Computed values

With HSE, we obtain for olivine-type NaSmGeO4 a mean atomic volume of 14.6 Å^3/atom. Experiment gives NaSmGeO4 (Pna21) a volume of 14.31 Å³/atom (diffraction).

Calculations on Cu4Ag3 (space group I4/mmm) with r²SCAN yield a mean atomic volume of 14.0 Å^3/atom.

Calculations on Pa15VN16 (space group Im-3m) (ISPIN = 1) with r²SCAN yield a mean atomic volume of 14.7 Å^3/atom.

Calculations on Hf2Si (space group P63/mmc) with r²SCAN yield a mean atomic volume of 18.2 Å^3/atom.

With r2SCAN+rVV10, we obtain for CaC12 (space group P6/mmm) a mean atomic volume of 9.5 Å^3/atom.

Calculations on Hg4TeSeS2 (space group I-42m) with r2SCAN+rVV10 yield a mean atomic volume of 28.6 Å^3/atom.

With r²SCAN, we obtain for LiSn4Se5 (space group I4/m) a mean atomic volume of 25.4 Å^3/atom.

Calculations on Li2HgSiSe4 (space group Pmn2_1) with r2SCAN+rVV10 yield a mean atomic volume of 23.7 Å^3/atom.

Calculations on Cd4GeSe6 (space group Cc) with r2SCAN+rVV10 yield a mean atomic volume of 26.4 Å^3/atom. In experiments on it, the volume is 26.27 Å³/atom (293 K, diffraction).

With r²SCAN, we obtain for NbSn2 (space group Fddd) a mean atomic volume of 22.5 Å^3/atom. As measured, it has a volume of 22.19 Å³/atom (diffraction).

Calculations on Y3As2Te (space group P-3m1) with r²SCAN yield a mean atomic volume of 26.2 Å^3/atom.

With r²SCAN, we obtain for LiTiCoSi (space group F-43m) a mean atomic volume of 11.6 Å^3/atom.